Simulation summary

Task: estimate the PET-OMat-S (machine-learned potential) result for monoclinic Sc2AlN3 (C2/m, no. 12).
Answer: volume 10.6 Å³/atom

Task: estimate the optB88-vdW result for hexagonal Li2Pt (P63/mmc, no. 194).
Answer: volume 13.7 Å³/atom
Measurements on Li2Pt (P6/mmm) find a volume of 13.46 Å³/atom (diffraction).

Q: What does non-SCC DFTB (tight binding) give for alpha-quartz SiO2 (P3221, no. 154) (external pressure of 20 GPa)?
A: The volume is 9.3 Å³/atom.
Measurements on SiO2 (P3121) at ambient pressure find a volume of 12.56 Å³/atom (diffraction).

Task: estimate the vdW-DF-cx result for trigonal ZnSiN2 (P3m1, no. 156).
Answer: volume 10.6 Å³/atom

Q: What does SevenNet-l3i5+D3(BJ) (machine-learned potential) give for orthorhombic BaHfGe2O7 (Imma, no. 74)?
A: The volume is 11.9 Å³/atom.

Task: estimate the PET-OMAD-S (machine-learned potential) result for rhombohedral ordered Mg0.5Zn0.5WO3 (R3, no. 146).
Answer: volume 10.5 Å³/atom

Task: estimate the LDA result for hexagonal B2NAs (P-6m2, no. 187).
Answer: volume 12.9 Å³/atom

Task: estimate the GGA-PBEsol result for hexagonal TaVCo6 (P-6m2, no. 187) (external pressure of 8 GPa).
Answer: volume 10.7 Å³/atom

Q: What does MACE-MPA-0 (machine-learned potential) give for tetragonal Ba3SnTi2O9 (P4/mmm, no. 123) (external pressure of 8 GPa)?
A: The volume is 13.0 Å³/atom.

Task: estimate the SevenNet-0 (machine-learned potential) result for tetragonal Ni2MnIn (P4/mmm, no. 123).
Answer: volume 14.1 Å³/atom
Experimentally, Ni2MnIn (Fm-3m) has a volume of 13.96 Å³/atom (diffraction).

Task: estimate the GGA-PBEsol result for Sc2AuCdGe2 (Pmm2).
Answer: volume 18.4 Å³/atom

Q: What does LDA give for Al2PN (P-4m2)?
A: The volume is 14.5 Å³/atom.